CHGNet 0.3.0 (machine-learned potential) run on Hg-1223 (Cu₃Ca₂Ba₂HgO₈), (100) in-plane biaxial strain of -0.75% finished: energy relative to the unstrained cell = 0.720 meV/atom, mean in-plane stress, positive in tension = -0.961 GPa
r2SCAN+rVV10 run on trigonal FeCd₂ClBr₅ in P3m1 finished: density of states within about 0.2 eV of the Fermi level = 0.363 states/eV per atom, spin polarisation near the Fermi level = -100 %, largest spin moment on one atom = 3.618 μB
rev-vdW-DF2 run on tetragonal hafnium germanate in I4₁/a, +3% biaxial strain parallel to (001), zero out-of-plane strain (remark: doubtful) finished: hole mass (harmonic mean over directions) = 2.953 m_e
DFT-PBE run on In₂Sb₂S₃Te₃, 2D form (remark: doubtful) finished: electron affinity = 4.52 eV
r2SCAN+rVV10 run on rhombohedral ordered Rh₂Sb₀.₅As₀.₅ in R3̄m (remark: doubtful: it includes the strain energy of another functional's geometry) finished: formation energy = -0.42 eV/atom
DFT-r2SCAN run on MgZn2-type Mg₂Ba finished: volume = 33.8 Å³/atom [measured: volume 34.04 Å³/atom (293 K, diffraction)]
DFT-r2SCAN run on rhombohedral Cd₂GeSiO₆ in R3, +2.4% strain applied along the [0001] axis finished: lowest optical phonon at the zone centre (negative if imaginary) = 111.0 cm⁻¹, mean electronic relative permittivity = 4.037, long-wavelength refractive index (mean over directions) = 2.009, birefringence (extraordinary less ordinary index) = 0.083
HSE06@PBE run on Cd3ZnTe4 in Cm, +1.5% biaxial strain in the (001) plane finished: calculated band gap = 1.34 eV
DFT-HSE06 run on cubic potassium bismuthide in Fm3̄m, at p = 2 GPa finished: calculated band gap = 1.29 eV
DFT-PBE run on wurtzite aluminum antimonide, (0001) in-plane biaxial strain of -1.5% finished: electron effective mass = 0.29 m_e [measured: unstrained AlSb (F-43m): electron mass 0.29 m_e (conductivity, X minima)]
SevenNet-0 (machine-learned potential) run on Ti5Ge3 in P63/mcm, -1.5% uniaxial strain along [0001] finished: energy relative to the unstrained cell = 1.545 meV/atom, uniaxial stress, positive in tension = -2.033 GPa
DFT (LDA) run on monoclinic AgBiO₂ (silver bismuth oxide) in C2/m, -1.2% strain applied along the [001] axis finished: energy relative to the unstrained cell = 0.574 meV/atom, uniaxial stress, positive in tension = -0.904 GPa
DFT-PBE run on tetragonal ZrGeTe in P4/nmm finished: volume = 22.0 Å³/atom [measured: volume 21.42 Å³/atom (diffraction)]
r2SCAN+D3(BJ) run on cubic aluminum phosphide in Pa3̄ finished: volume = 18.6 Å³/atom
HSE06@PBE run on tetragonal Cs₂LiInBr₆ (cesium lithium indium bromide) in I4/mmm finished: calculated band gap = 2.62 eV
DFT-PBEsol run on tetragonal CSi₃ in P4̄m2 finished: volume = 14.5 Å³/atom
DFT-PBE run on monoclinic CoPt₂NiSi₄ (cobalt platinum nickel silicide) in Pm, (001) in-plane biaxial strain of +4.5% finished: longest distance from Pt to its first shell of neighbours = 2.895 Å, strain normal to the (001) plane = -4.201 %
DFT-r2SCAN run on orthorhombic PtPdSi₂ (platinum palladium silicide) in Pmc2₁, (010) in-plane biaxial strain of +3.6% finished: volume = 15.5 Å³/atom
PBE+D3(BJ) run on tetragonal Pb₄C₃Ge in P4̄m2 (remark: doubtful) finished: density of states within about 0.2 eV of the Fermi level = 0.176 states/eV per atom
DFT (LDA) run on 2H-gallium arsenide finished: volume = 22.5 Å³/atom [measured: GaAs (F-43m): volume 22.59 Å³/atom (diffraction)]
DFT-PBEsol run on PtPd2NiSi4 in Pm, +2% biaxial strain in the (010) plane, other dimensions held finished: mean distance to the nearest neighbour = 2.400 Å, shortest distance from Ni to its first shell of neighbours = 2.369 Å, longest distance from Ni to its first shell of neighbours = 2.879 Å
MACE-MPA-0 (machine-learned potential) run on tetragonal aluminum niobate in P4̄m2 finished: lowest optical phonon at the zone centre (negative if imaginary) = 31.55 cm⁻¹
DFT-PBEsol run on ZrO2 in Pca21 finished: volume = 11.2 Å³/atom [measured: volume 11.28 Å³/atom (diffraction)]
DFT (LDA) run on Pb2ZrSnO6 in P4/mmm, at 8 GPa finished: volume = 13.0 Å³/atom